According to GGA-PBEsol, orthorhombic MgAsP (C222) (2 + 2 superlattice) has a Debye temperature from elastic constants of 284.8 K. At the SevenNet-l3i5+D3(BJ) (machine-learned potential) level, Cd2Hg2SeTe3 (P3m1) (2 + 2 superlattice) shows a heat of formation of -0.3 eV/atom. At the HSE level, cubic CaGeO3 perovskite (Pm-3m) shows a heat of formation of -2.3 eV/atom. Experimentally, CaGeO3 (P-1) has a formation enthalpy of -1280 kJ/mol (298 K, thermochemical tables). According to LAK, orthorhombic Sr$_{2}$Mg$_{4}$CuAu (Amm2) (1 + 1 superlattice) (remark: doubtful: it includes the strain energy of another functional's geometry) has a heat of formation of -0.3 eV/atom. At the r²SCAN level, monoclinic La$_{2}$NiPtCu$_{4}$ (Pc) (2 + 2 superlattice) shows a density of electronic states g(E) within roughly 0.4 eV on either side of the Fermi level of 0.490 states/eV per atom. According to HSE, monoclinic Sb$_{3}$TeS (P2/m) (1 + 1 superlattice) has a calculated band gap of 0.0 eV. According to r²SCAN, Nb3V3Ru2 (C2/m) (2 + 2 superlattice) has a volume per atom of 15 Å³/atom. According to rVV10, a nanosheet of Mn$_{2}$Ga$_{2}$Se$_{5}$ (two layers, parallel, Se over a deeper Se) has an electron work function of 4.2 eV. According to HSE, tetragonal BaAg$_{2}$SbAs (I4mm) (1 + 1 superlattice) has a calculated band gap of 0.0 eV. At the HSE06+D3(BJ) level, monoclinic AuO (C2/m) shows a photon energy at which the absorption coefficient reaches 10 μm⁻¹ of 1.353 eV, an optical reflectivity at a wavelength of 589 nm of 22.37 %, a real refractive index (589 nm) of 2.640, an optical extinction coefficient at a wavelength of 589 nm of 0.595, a real refractive index (193 nm) of 2.329 and an optical extinction coefficient at a wavelength of 193 nm of 1.485. At the r²SCAN level, hexagonal Ti$_{2}$SeS (P-6m2) (3 + 3 superlattice) shows a mass per unit volume of 5.374 g cm⁻³, a ⟨d$_{NN}$⟩ of 2.529 Å, a unit cell dimension a of 3.341 Å, a c-axis length of 19.83 Å, a mean separation ⟨d⟩ between selenium and its 6 closest neighbors of 2.584 Å and a mean separation ⟨d⟩ between sulfur and its 6 closest neighbors of 2.497 Å. At the r²SCAN level, tetragonal SrZn$_{2}$Bi$_{2}$ (I4/mmm) shows a density of electronic states g(E) within roughly 0.4 eV on either side of the Fermi level of 0.276 states/eV per atom. According to BLYP, tetragonal Co$_{2}$TiSi$_{2}$ (I4/mmm) has a density of electronic states g(E) within roughly 0.4 eV on either side of the Fermi level of 0.646 states/eV per atom. At the HISS+SOC level, orthorhombic WV$_{2}$Re$_{2}$Al (Imm2) (1 + 1 superlattice) shows a volume per atom of 15 Å³/atom. At the HSE03 level, wurtzite GaP (P63mc) shows an electron band mass of 0.19 m₀. When GaP (F-43m) is measured, the electron mass is 0.35 m_e (298 K). According to HSE, monoclinic Rb$_{2}$Al$_{2}$BiAsH$_{2}$ (Pc) (2 + 2 superlattice) has a mean separation ⟨d⟩ between bismuth and its 3 closest neighbors of 2.767 Å and a mean separation ⟨d⟩ between arsenic and its 3 closest neighbors of 2.490 Å. At the GGA-PBEsol level, InCrFBr2 (P4/mmm) shows a B$_{0}$ of 48 GPa. At the WC level, tetragonal Ti$_{2}$Fe$_{2}$Ir$_{2}$AlGa (P-4m2) (2 + 2 superlattice) (remark: doubtful: the gap is so narrow that the bands may be crossed or inverted) shows a calculated band gap of 0.0 eV. At the PET-OMAD-S (machine-learned potential) level, monoclinic Ti$_{2}$TaNbC$_{3}$ (Cm) (1 + 1 superlattice) shows a volume per atom of 12 Å³/atom. According to LDA, hexagonal HfZrCu$_{2}$Ga$_{2}$ (P-6m2) (2 + 2 superlattice) has a volume per atom of 15 Å³/atom. According to PBEsol+SOC, trigonal ZrNbC (P3m1) (3 + 3 superlattice) has a density of electronic states g(E) within roughly 0.4 eV on either side of the Fermi level of 0.783 states/eV per atom. According to r²SCAN, A15 Ta$_{3}$Sb has a mass per unit volume of 15.08 g cm⁻³, a ⟨d$_{NN}$⟩ of 2.713 Å, a unit cell dimension a of 5.270 Å and a mean separation ⟨d⟩ between antimony and its 12 closest neighbors of 2.946 Å. In experiments on Ta3Sb (Pm-3n), a = 5.274 Å (295 K, powder XRD). According to WC, Ba2HFI2 (P21/m) (2 + 2 superlattice) has a calculated band gap of 3.4 eV. At the LDA level, cubic LiCoIrSi (F-43m) (1 + 1 superlattice) shows a heat of formation of -0.6 eV/atom. At the PET-MAD-S 1.6 (machine-learned potential) level, tetragonal TaNb$_{2}$Ge$_{2}$ (P4/mbm) shows a B$_{0}$ of 165 GPa. According to LDA, monoclinic ZrTiTe$_{4}$ (C2/m) has a calculated band gap of 0.0 eV. At the r²SCAN level, a nanosheet of MgSnSi$_{2}$O$_{6}$ (two layers, parallel, Sn over Mg) (remark: doubtful) shows a valence band maximum below the vacuum level of 2.6 eV. At the GGA-PBEsol level, orthorhombic Pd$_{4}$Au (Immm) shows a volume per atom of 15 Å³/atom. At the v2-sregTM level, B19 TiAu (Pmma) shows a net magnetic moment μ of 0.5 Bohr magnetons per atom. At the GGA-PBEsol level, BaSrO4 (C2/m) (1 + 1 superlattice) shows a reciprocal of the direction-averaged inverse hole effective mass of 3.003 m₀. According to GGA-PBEsol, rhombohedral KErO$_{2}$ (R-3m) has a unit cell dimension a of 3.422 Å, a c-axis length of 18.38 Å, a mass per unit volume of 6.371 g cm⁻³, a ⟨d$_{NN}$⟩ of 2.399 Å and a mean separation ⟨d⟩ between erbium and its 6 closest neighbors of 2.279 Å. In the lab, it shows a = 3.43, c = 18.58 Å (α-NaFeO2 type, X-ray powder diffraction) and a density of 6.25 g/cm³ (α-NaFeO2 type, X-ray density). At the r²SCAN level, tetragonal CdHgS$_{2}$ (P4/nmm) (4 + 4 superlattice) shows a volume per atom of 21 Å³/atom.